First-principles data

| Formula | Symmetry | Case | experiment | Method | Remark | Result |
|---|---|---|---|---|---|---|
| LiBiZr2Se6 | Pmm2, No. 25 | at 2 gigapascals | - | PBE0 | - | calculated band gap 1.74 eV |
| PbTiO3 | P4mm, No. 99 | +1.2% biaxial strain parallel to (100) | - | rSCAN | - | calculated smallest direct gap 2.312 eV |
| MoGeSi | P21/m, No. 11 | +3% [100] uniaxial strain | - | GGA-PBE | - | longest distance from Ge to its first shell of neighbours 3.112 Å; mean transverse strain -0.654 % |
| Bi | P63/mmc, No. 194 | - | - | GGA-PBE | doubtful: it includes the strain energy of another functional's geometry | energy relative to the C2/m structure 82.77 meV/atom |
| TiZn2 | Fd-3m | - | - | DFT-LDA | - | lowest optical phonon at the zone centre (negative if imaginary) 103.5 cm⁻¹ |
| TiV2NbO8 | Pm, No. 6 | - | - | GGA-PBEsol | - | formation energy -2.62 eV/atom |
| ScCoTe | F-43m, No. 216 | - | - | GGA-PBEsol | - | lattice constant a 5.976 Å; density 7.205 g/cm³; mean distance to the nearest neighbour 2.588 Å |
| alpha-WB | - | -1.5% [001] uniaxial strain | unstrained WB (I41/amd): volume 10.27 Å³/atom (diffraction) | GGA-PBEsol | - | volume 10.2 Å³/atom |
| CuIn4 | I4/mmm | +3% uniaxial strain along [001] | - | AM05 | - | density of states within about 0.2 eV of the Fermi level 0.416 states/eV per atom |
| SrHfMn2Ga10 | Pmmm | -1.2% biaxial strain in the (001) plane | - | DFT-LDA | - | density of states within about 0.4 eV of the Fermi level 0.589 states/eV per atom; energy relative to the unstrained cell 3.500 meV/atom; mean in-plane stress, positive in tension -2.883 GPa |
| CrGaF5 | Immm | +4.5% biaxial strain in the (010) plane, other dimensions held | - | GGA-PBEsol | - | density of states within about 0.2 eV of the Fermi level 0.198 states/eV per atom; spin polarisation near the Fermi level 100 %; largest spin moment on one atom 3.690 μB; mean in-plane stress, positive in tension 10.91 GPa |
| Cd2TiSnO6 | R3, No. 146 | - | - | r²SCAN | - | volume 12.5 Å³/atom |
| Sb2Te3 | Pnma | +1% biaxial strain in the (100) plane | unstrained Sb2Te3 (R-3m): density 6.5 g/cm³ (300 K) | PBE+D3(BJ) | - | lattice constant a 12.35 Å; lattice constant b 4.259 Å; lattice constant c 12.14 Å; density 6.514 g/cm³; mean distance to the nearest neighbour 2.910 Å; shortest distance from Te to its first shell of neighbours 2.851 Å |
| Ru2CoNiSi8 | P4mm, No. 99 | at 3 gigapascals | - | GGA-PBEsol | - | density of states within about 0.4 eV of the Fermi level 0.399 states/eV per atom |
| ZrSi2O6 | C222 | on the lattice of GeSi2O6 | - | r²SCAN | - | calculated smallest direct gap 5.130 eV |
| Y2Sc3Al2InN8 | Pmm2, No. 25 | applied [100]–[010] shear of +5.4% | - | HSE06+D3(BJ)-ATM | - | calculated smallest direct gap 1.615 eV |
| Sr6SnPbO2 | Fm-3m, No. 225 | same cell size and shape as Ca6SnPbO2 | - | WC | - | calculated band gap 0.00 eV |
| Li2NbBiSe6 | R-3 | - | - | MACE-MPA-0 (machine-learned potential) | - | volume 25.2 Å³/atom |
| InAlSb2 | P-4m2, No. 115 | +0.8% [001] uniaxial strain | - | GGA-PBE | without LO-TO splitting | highest zone-center phonon frequency 302 cm-1 |
| KLuS2 | R-3m, No. 166 | at 2 gigapascals | KLuS2 (R-3m): optical gap 4.03 eV (at room temperature, by photoluminescence excitation, on Eu-doped single-crystalline platelets) | DFT-LDA | - | calculated band gap 1.79 eV |
| MnFe2Pd2Ni7 | Pmm2, No. 25 | +1.6% [010] uniaxial strain | - | SevenNet-l3i5 (machine-learned potential) | - | volume 12.0 Å³/atom |
| α-Mg3Bi2 | P-3m1, No. 164 | - | longitudinal speed of sound 3.12 km/s (polycrystal, resonant ultrasound spectroscopy), transverse speed of sound 1.522 km/s (polycrystal, resonant ultrasound spectroscopy), Debye temperature 175 K (single crystal, calorimetric, T^3 term of low-temperature heat capacity) | LAK | doubtful | elastic constant C44 9.34 GPa; Poisson's ratio (Hill average) 0.331; longitudinal speed of sound in a polycrystal 3.049 km/s; transverse speed of sound in a polycrystal 1.531 km/s; elastic Debye temperature 165.8 K |
| AlBP2 | P3m1 | - | - | r²SCAN | - | volume 15.9 Å³/atom |
| Sn3S2Se4 | R3, No. 146 | at 0.5 gigapascals | - | PBE+D3(BJ) | - | calculated band gap 0.52 eV |